Task: estimate the DFT (PBEsol) result for CaNiIn2 in Cmcm, orthorhombic.
Answer: rigidity modulus 34 GPa and E 87 GPa

Q: What does r2SCAN meta-GGA give for Li2Y2Zn15 in R-3m?
A: The rigidity modulus is 51 GPa and the E is 126 GPa.

Q: What does r2SCAN+rVV10 give for TaTe5 in Cmcm, orthorhombic?
A: The rigidity modulus is 12 GPa and the E is 31 GPa.

Q: What does r2SCAN meta-GGA give for SrCrReO6 in P312?
A: The rigidity modulus is 45 GPa and the E is 118 GPa.

Q: What does r2SCAN meta-GGA give for TaNb2C2 in R-3m, rhombohedral?
A: The rigidity modulus is 148 GPa and the E is 373 GPa.

Q: What does r2SCAN meta-GGA give for Sc5GaS4 in I4/m, tetragonal?
A: The rigidity modulus is 64 GPa and the E is 156 GPa.

Q: What does r2SCAN meta-GGA give for PrTcAl in Imma, orthorhombic?
A: The rigidity modulus is 46 GPa and the E is 121 GPa.

Q: What does r2SCAN meta-GGA give for Ni2Pt3 in P-1, triclinic?
A: The rigidity modulus is 81 GPa and the E is 217 GPa.

Q: What does r2SCAN meta-GGA give for GaTi3N2 in P6_3/mmc, hexagonal?
A: The rigidity modulus is 128 GPa and the E is 315 GPa.

Task: estimate the r2SCAN+rVV10 result for YB in R-3m, rhombohedral.
Answer: rigidity modulus 32 GPa and E 85 GPa

Task: estimate the r2SCAN meta-GGA result for La3Mo14O30 in P-1, triclinic.
Answer: rigidity modulus 109 GPa and E 280 GPa

Task: estimate the r2SCAN meta-GGA result for Nd4Ga2O9 in P21/c.
Answer: rigidity modulus 54 GPa and E 140 GPa

Task: estimate the r2SCAN+D4 result for La3AlC3 in Pmma, orthorhombic.
Answer: rigidity modulus 34 GPa and E 86 GPa

Q: What does r2SCAN meta-GGA give for Sc2VTe4 in C2/m?
A: The rigidity modulus is 31 GPa and the E is 76 GPa.

Task: estimate the DFT (PBEsol) result for Ti2CN in R-3m.
Answer: rigidity modulus 208 GPa and E 502 GPa
Experiment gives Ti2CN (alloy, Fm-3m) a Young's modulus of 430 GPa (sound velocity).

Q: What does r2SCAN+rVV10 give for AuPO4 in C2/c, monoclinic?
A: The rigidity modulus is 21 GPa and the E is 54 GPa.